Simulation summary

[LAK] β-pyrochlore Os2CsO6: spin moment per Os atom = 1.05 Bohr magnetons
[DFT (LDA)] Gd2CuO4 (space group I4/mmm): heat of formation = -3.0 eV atom⁻¹
[hybrid DFT (HSE06)] trirutile Ta2NiO6, r2SCAN+rVV10 optimized structure (remark: on the structure from r²SCAN+rVV10): high-frequency relative permittivity = 4.80
[HSEsol] AuCu3-type Pd3Y: magnetization M = 0.0 μB/atom
[r2SCANh] thenardite-type Cd2SiO4: lattice parameter along the a axis = 6.005 angstrom, b-axis length = 9.799 angstrom, c lattice constant = 11.830 angstrom; vs measured: a = 6.011 Å (single crystal, single-crystal X-ray diffraction, on the paper's own axes)
[RPBE] cubic Li2O (space group Fm-3m, No. 225): elastic stiffness c33 = 190 GPa, elastic stiffness c44 = 49.2 GPa, elastic stiffness c66 = 49.2 GPa; vs measured: C44 59 GPa (300 K, inelastic neutron scattering)
[HSE06+D3] α-Ta5Si3 (space group I4/mcm): heat of formation = -0.8 eV atom⁻¹; vs measured: formation enthalpy -335 kJ/mol (298 K)
[DFT (PBE)] Pd (space group Fm-3m): elastic stiffness c33 = 201 GPa, elastic stiffness c44 = 60.0 GPa, elastic stiffness c66 = 60.0 GPa; vs measured: C44 71.2 GPa (0 K, adiabatic)
[PBE0] Ga4SnSe7 (space group Pc): mean atomic volume = 27 Å³/atom; vs measured: volume 26.25 Å³/atom (293 K, diffraction)
[PBE0] hexagonal Pd2Si (space group P-62m, No. 189): heat of formation = -0.9 eV atom⁻¹; vs measured: formation enthalpy -240.2 kJ/mol
[vdW-DF2] zinc-blende BeSe: lattice parameter along the a axis = 5.267 angstrom; vs measured: a = 5.13 Å (sphalerite)
[B3LYP] diamond cubic Si: theoretical direct gap Eg^dir = 3.81 eV; vs measured: smallest direct gap 3.4 eV (300 K)
[optB88-vdW] monoclinic Nb3CuO8 (space group P21/c, No. 14): heat of formation = -2.6 eV atom⁻¹
[BEEF-vdW] CdO (space group Fm-3m) (remark: the same as without the splitting, since it is a metal in BEEF-vdW): maximum phonon frequency at Γ with the non-analytical term correction = 228 cm-1; vs measured: zone-centre LO phonon 65.5 meV
[RPBE] monoclinic Hg3Tl2Te4 (space group C2/c, No. 15) (remark: it relaxed far from the starting structure): lattice parameter along the a axis = 14.606 angstrom, b-axis length = 7.366 angstrom, c lattice constant = 19.336 angstrom, angle between the a and c axes = 112.79 °
[DFT (LDA)] chalcopyrite GaCuS2: mean atomic volume = 18 Å³/atom; vs measured: volume 18.75 Å³/atom (diffraction)
[optB86b-vdW] Li2In2GeS6 (space group Cc): heat of formation = -0.8 eV atom⁻¹
[PET-MAD (a learned potential that was trained on r2SCAN), at its own relaxed structure and not DFT's] orthorhombic Al2BeO4 (space group Pnma, No. 62): mean atomic volume = 8 Å³/atom; vs measured: volume 8.16 Å³/atom (diffraction)
[vdW-DF-cx] cubic V (space group Im-3m, No. 229): lattice parameter along the a axis = 2.962 angstrom; vs measured: a = 3.03 Å (bcc)
[LAK] marcasite-type OsP2 (space group Pnnm, No. 58): lattice parameter along the a axis = 5.110 angstrom, b-axis length = 5.933 angstrom, c lattice constant = 2.969 angstrom; vs measured: a = 5.084, b = 5.874, c = 2.904 Å (120 K, diffraction, on the paper's own axes)
[r2SCAN0] WOF4 (space group P-1): theoretical bandgap energy = 7.6 eV
[B3LYP] tetragonal In2HgTe4 (space group I-42m, No. 121): elastic stiffness c33 = 30.9 GPa, elastic stiffness c44 = 15.1 GPa, elastic stiffness c66 = 22.2 GPa; vs measured: C33 44.7 GPa (defect stannite, single crystal, 77 K, ultrasonic), C44 21.4 GPa (defect stannite, single crystal, 77 K or room temperature, ultrasonic pulse superposition), C66 24.1 GPa (defect stannite, single crystal, 77 K or room temperature, ultrasonic pulse superposition)
[DFT (r2SCAN)] monoclinic ZrO2 (space group P21/c, No. 14): mean atomic volume = 12 Å³/atom; vs measured: volume 11.88 Å³/atom (diffraction)
[B3LYP] HgSO4 (space group Pmn21): heat of formation = -1.0 eV atom⁻¹; vs measured: formation enthalpy -707.4 kJ/mol (powder, standard thermochemical table)